DFT results

r2SCAN+rVV10 run on NiScSe [P3] finished: mass density = 5.67 g/cm3, decomposition energy (negative if stable) = 83 meV per atom, cohesion energy = 5.15 eV/atom, Fermi-level density of states = 0.58 per eV per atom
DFT-r2SCAN run on Au8Pd3 [No. 12] finished: formation enthalpy = -0.10 eV/atom
DFT-r2SCAN run on Pb7Mg12Sr2 [No. 147] finished: formation enthalpy = -0.29 eV/atom
DFT-r2SCAN run on Al2FeMn [No. 47] finished: site magnetic moment (max.) = 3.29 Bohr magnetons, μ_0M_s = 0.00 T, absolute value of the spin polarization at EF = 0.00 %; vs experimental value: Al2FeMn (alloy, Pm-3m): saturation moment per atom = 0.44 μB (2 K, SQUID)
r2SCAN+rVV10 run on Th2SbON [No. 156], (01-11) slab finished: surface energy γ = 0.85 J m-2
DFT-r2SCAN run on Hf4Zr3N [I4/mmm] finished: volume = 20.2 Å^3/atom
DFT-r2SCAN run on LiMn2CuAs2 [P-4m2] finished: formation enthalpy = -0.46 eV/atom
DD-r2SCANH run on K7P3 [No. 194] finished: calculated band gap = 0.98 eV